Calculated properties

Formula; Symmetry; System; experiment; Functional; Remark; Result
ZrPtSSe3; P3m1; -; -; PBE+D3(BJ); -; formation energy -0.93 eV per atom
Pb4Sn3Te7; C2/m; under uniaxial strain of +3% in the [100] direction, other dimensions fixed; -; PBE; -; computed smallest direct gap 0.395 eV
InSbSeTe2; -; freestanding sheet, under an in-plane biaxial strain of +0.5%; -; LAK; doubtful; electron affinity 4.72 eV
Ca3NiRhO6; R-3c; -; -; r2SCAN; -; net magnetic moment 0.09 μB per atom
InAl2N3; Cc; -0.75% biaxial strain in the (010) plane; -; PBEsol; -; "longest distance from N to its first shell of neighbours 2.163 Å; strain normal to the (010) plane 0.541 %"
ordered Mg0.25Zn0.75O; P3m1; -; -; MACE-MPA-0 (machine-learned potential); -; lowest optical phonon at the zone centre (negative if imaginary) 73.14 cm⁻¹
K2In3Ga3; R3m; -; -; PBE+D3; -; computed band gap 0.00 eV
GeInSbTe4; -; freestanding sheet, in the GeBiSbTe4 lattice; -; PBE+rVV10L; doubtful; ionization potential 5.34 eV
ordered Ga0.5Al0.5P; Pmc2_1; -; -; PBE; -; volume 20.9 Å³ per atom
S; P3121; -; S (Fddd): band gap 2.5 eV; PBE; -; computed band gap 2.49 eV
Sc2InN3; C2/m; C2/m-ordered, unlike-pair fraction 50%; -; PBE; -; computed band gap 1.03 eV
ordered TiSi0.75Ge0.25; P2/m; biaxially strained by -1% in the (100) plane; -; PBE; -; volume 14.9 Å³ per atom
ReMoO6; -; freestanding sheet; -; LDA; -; "mean distance to the nearest neighbour 1.794 Å; height between the outermost atoms 6.180 Å; lattice constant a 3.723 Å; lattice constant b 3.736 Å; mean distance from the Re site to its 5 nearest neighbours 1.851 Å"
CuNi4FeS8; F-43m; +1% strain applied along the [111] axis; -; PET-OMAD-S (machine-learned potential); -; "energy relative to the unstrained cell 0.540 meV/atom; uniaxial stress, positive in tension 1.207 GPa"
chromium diiodide; P2_1; -; CrI2 (Cmc21): ordered moment 2.95 μB (for Cr, 8 K, time-of-flight neutron powder diffraction); TPSS; -; largest spin moment on one atom 3.676 μB
ordered In0.75Ga0.25; Cmmm; -; -; PBE; doubtful; mean Fermi velocity 11.52 10⁵ m/s
palladium(II) selenate; C2/c; shear strain of +2.4% between the [100] and [010] directions; -; PBEsol; -; computed smallest direct gap 1.422 eV
Fe3Co2Pt; P-3m1; -; -; EAM (force field); -; lowest optical phonon at the zone centre (negative if imaginary) 120.9 cm⁻¹
HfSiC2; P6_3mc; -; -; PET-OMAD-S (machine-learned potential); -; volume 13.0 Å³ per atom
TiSn2SSe5; P3m1; -; -; MS2; -; hole mass (harmonic mean over directions) 0.205 m_e
Y2AlSi2; Immm; +1.5% biaxial strain parallel to (001), zero out-of-plane strain; -; PET-OMat-S (machine-learned potential); -; "energy relative to the unstrained cell 5.460 meV/atom; mean in-plane stress, positive in tension 2.784 GPa"
Ta2VMn; P2/m; -1% biaxial strain in the (001) plane; -; PBE; -; "longest distance from Mn to its first shell of neighbours 3.192 Å; strain normal to the (001) plane 1.164 %"
R8 germanium; -; biaxially strained by +3% in the (0001) plane; -; PET-OMAD-S (machine-learned potential); -; "energy relative to the unstrained cell 12.70 meV/atom; mean in-plane stress, positive in tension 3.046 GPa"
ordered ReS0.5Se0.25Te1.25; P3m1; -; -; SevenNet-0 (machine-learned potential); doubtful: it includes the strain energy of another functional's geometry; formation energy 0.04 eV per atom